crystal & space group & case & functional & remark & result & measured \\
\hline
Co₂Al₁₃Cd & Amm2 & +1% (001) biaxial strain & rSCAN & - & average DOS within approximately ±0.4 eV of the Fermi level 0.415 states/eV per atom & - \\
MnFe3Pt2Pd2 & Pmmm & - & PBE & doubtful: it includes the strain energy of another functional's geometry & formation enthalpy -0.1 eV atom⁻¹ & - \\
L21 AuAgZn₂ & - & - & r2SCAN & - & average DOS within approximately ±0.2 eV of the Fermi level 0.227 states/eV per atom; ⟨vF⟩ 14.89 10⁵ m/s & - \\
Pb₃CdSeTe₃ & Pmmm & -2.4% uniaxial strain parallel to [010] & GFN1-xTB (tight binding) & - & E_strain 13.12 meV per atom; uniaxial stress (+ tensile, − compressive) -6.235 GPa & - \\
Zr2HfTiO8 & Immm & - & PBEsol & - & volume per atom 12 Å3/atom & - \\
NaLiCo2O4 & Pmm2 & - & PBEsol & - & lowest ω_opt(Γ) (< 0 if imaginary) 83.36 1/cm & - \\
WTe₃O₁₂ & Pmm2 & - & rev-vdW-DF2 & - & formation enthalpy -1.0 eV atom⁻¹ & - \\
HgZn₅Se₆ & Pm & +1% (001) biaxial strain & PBEsol & - & me* 0.06 m₀ & - \\
rock-salt AgCl & - & under an applied pressure of 4 GPa & r2SCAN+D3(BJ) & - & hole effective mass (harmonic mean over directions) 0.634 m₀ & - \\
PdAuAg₆ & P4/mmm & - & SevenNet-0 (machine-learned potential) & - & lowest ω_opt(Γ) (< 0 if imaginary) 56.66 1/cm & - \\
BaHfCCl & R3m & - & revTPSS & - & average DOS within approximately ±0.2 eV of the Fermi level 0.353 states/eV per atom; ⟨vF⟩ 5.110 10⁵ m/s & - \\
GeMgO2 & P21/m & on the lattice of SnMgO2 & HSE06@PBE & - & calculated electronic band gap 2.8 eV & - \\
InGaAlSb3 & P3m1 & - & r2SCAN & without LO-TO splitting & highest-frequency Γ mode without LO–TO splitting 318 1/cm & - \\
Nb₃Mo₃Al₂ & R32 & -1% (0001) biaxial strain & PBEsol & - & a-axis length 7.051 Å; lattice parameter c 8.771 Å; mass density 8.187 g/cc; average nearest-neighbor distance ⟨dNN⟩ 2.574 Å; minimum first-shell coordination distance d_min of Mo 2.506 Å; maximum first-shell bond length around molybdenum 3.099 Å & - \\
rhombohedral Al₄C₃ & - & -1.5% (0001) biaxial strain & PBE & - & a-axis length 3.304 Å; lattice parameter c 25.23 Å; mass density 3.007 g/cc; average nearest-neighbor distance ⟨dNN⟩ 1.963 Å; minimum first-shell coordination distance d_min of C 1.928 Å; maximum first-shell bond length around carbon 2.201 Å & unstrained Al4C3 (D71, R-3m): a = 3.33, c = 24.94 Å; unstrained Al4C3 (R-3m): density = 2.99 g/cm³ (theoretical density) \\
Ru₂CuNi & Pmmm & +3% (001) biaxial strain & LDA (VWN) & - & average DOS within approximately ±0.2 eV of the Fermi level 1.094 states/eV per atom; ⟨vF⟩ 3.459 10⁵ m/s & - \\
SnSSe & P3m1 & - & PBE+D3(BJ) & - & volume per atom 24 Å3/atom & - \\
La₂NiZnO₆ & R-3 & +3% strain along the [0001] axis, no transverse cell relaxation & HSE06 & - & calculated electronic band gap 2.3 eV & - \\
WGeC₂ & P3m1 & - & MACE-MPA-0 (machine-learned potential) & - & volume per atom 12 Å3/atom & - \\
cubic CaTiO₃ & - & - & PET-MAD-S 1.6 (machine-learned potential) & - & volume per atom 11 Å3/atom & CaTiO3 (Pnma): volume = 11.18 Å³/atom (298 K, diffraction) \\
TiPtSi₂ & Pmmm & - & PBEsol & - & volume per atom 14 Å3/atom & - \\
Si₂CGe & Pmn2₁ & - & TPSS & - & average DOS within approximately ±0.2 eV of the Fermi level 0.126 states/eV per atom & - \\
ScGaAlN3 & Cmcm & - & PBE & - & calculated electronic band gap 1.7 eV & - \\
CsCdClI2 & Pmmm & - & PBE & doubtful & me* 0.26 m₀ & - \\
t-Te & - & - & r2SCAN & - & lowest ω_opt(Γ) (< 0 if imaginary) 82.29 1/cm & - \\
BiScO₃ & R3m & under an applied pressure of 5 GPa & HSEsol & - & calculated electronic band gap 4.1 eV & - \\
hexagonal CdSe & - & -0.8% (11-20) biaxial strain & PBEsol & without LO-TO splitting & highest-frequency Γ mode without LO–TO splitting 188 1/cm & - \\
1T-PtSe₂ & - & under an applied pressure of 1 GPa & PBE+D3(BJ) & - & average DOS within approximately ±0.2 eV of the Fermi level 0.244 states/eV per atom & - \\
Hg₄SeTe₂S & Aem2 & - & PBE+D3 & - & energy relative to the Pm ordering with 46% unlike pairs -0.570 meV per atom & - \\
Ga₅InP₄As₂ & Cm & - & PBEsol & - & me* 0.08 m₀ & - \\
HfTi₄C₂N₃ & R3m & - & PET-OMat-S (machine-learned potential) & - & G_Hill 163.3 GPa; aggregate Young's modulus Y (VRH) 403.2 GPa; second-order elastic constant C11 467.7 GPa; second-order elastic constant C12 146.1 GPa; second-order elastic constant C13 148.8 GPa; second-order elastic constant C33 456.7 GPa & - \\
GaAl2N3 & Cm & - & PBE & - & volume per atom 11 Å3/atom & - \\